Pd₇Au₂ intermetallic [C2/m] | optPBE-vdW | computed band gap 0.00 eV
Pd₂AgSn₂ intermetallic [P3̄m1], (101̄0) face, 11.8 Å thick film | MS-B86bl | computed band gap 0.00 eV
CaBi intermetallic [P4/mmm], (110) face, 5.2 Å thick film | r2SCAN+D3(BJ) | computed band gap 0.00 eV
SrTcO3 [C2/m], (100) surface, 6.1 Å film | HISS | computed band gap 2.29 eV
KCuS [Pnma], (001) surface, 15.5 Å film | HSE06 | computed band gap 2.41 eV
Hf₃TaFe₄ intermetallic [P4/mmm], (110) face, 6.5 Å thick film | r²SCAN | computed band gap 0.00 eV
LuB₂C [Pbam], (010) face, 13.5 Å thick film | vdW-DF-C09 | computed band gap 0.00 eV
ScNiAl₄ intermetallic [P2₁/m], (110) face, 7.6 Å thick film | HSE06 | computed band gap 0.00 eV
V3MoRu12 [Imm2] | HISS | computed band gap 0.00 eV
SrSbAsO₆ [P312] | HSEsol | computed band gap 5.03 eV
CaCu₂Al intermetallic [P6₃/mmc] | HSE06 | computed band gap 0.00 eV
NbPt₃Al₂ intermetallic [P4/mmm] | HSE06 | computed band gap 0.00 eV
molybdenum cobalt nickel silicide (MoCoNi₂Si₅) [I4̄m2], (100) face, 3.8 Å thick film | HISS | computed band gap 0.00 eV
yttrium scandium nitride (YScN₂) [C2/m], (010) face, 14.9 Å thick film | HSE03 | computed band gap 0.84 eV
CuCdBi intermetallic [F4̄3m] | LDA | computed band gap 0.00 eV
SrLaPt2As2 [P-3m1], (11-20) surface, 6.4 Å film | PBEsol | computed band gap 0.00 eV
LaPd4Al2 [I4/mmm] | LDA (VWN) | computed band gap 0.00 eV
Mn3Ge [Pm-3m], (311) surface, 5.4 Å film | HSE06 | computed band gap 0.00 eV [experimental value: bulk Mn3Ge (phase not stated): band gap 0 eV (a metal, no gap)]
dicalcium manganate, (010) film, film thickness ~14 Å, plane indexed on the ordered lattice | HSEsol | computed band gap 2.83 eV
manganese monoselenide [P6₃/mmc] | r²SCAN (remark: not the ground state) | computed band gap 0.00 eV [experimental value: MnSe (NaCl type, Fm-3m): band gap 2.5 eV]
TiNbMo₅ intermetallic [Fmm2] | HSE06 | computed band gap 0.00 eV
magnesium zinc sulfide (Mg₂Zn₃S₅) [Imm2] | HISS | computed band gap 4.18 eV
Li₂BaGeO₄ [I4̄2m], (100) face, 8.1 Å thick film | HISS+SOC | computed band gap 5.16 eV
Nb₆AgHg₃ intermetallic [Amm2] | HSE06 | computed band gap 0.00 eV
Pd3Se [Cmcm], (110) surface, 9.1 Å film | BLYP | computed band gap 0.00 eV
Hf₂SSe₃ [Pmn2₁], sheet, 2-layer slab | LDA | computed band gap 0.45 eV [experimental value: bulk Hf2SSe3 (alloy, P-3m1): band gap 1.35 eV (300 K, optical absorption edge)]
YbAuIn intermetallic [P6̄2m] | HSE06 | computed band gap 0.00 eV
Ca3MgIn4 [P4/mmm], (110) surface, 5.3 Å film | HSEsol | computed band gap 0.00 eV
NbSn₂S₄Se₂ [C2/m] | HISS | computed band gap 0.00 eV
La3Cu2Zn7 [C2/m], (100) surface, 8.8 Å film | HSE06 | computed band gap 0.00 eV
La₂PdGa intermetallic [P4/mmm], (110) face, 12.9 Å thick film | r2SCAN+SOC | computed band gap 0.00 eV
BaGeOsO₆ [P312], (112̄0) face, 5.2 Å thick film | vdW-DF3-opt1 | computed band gap 1.76 eV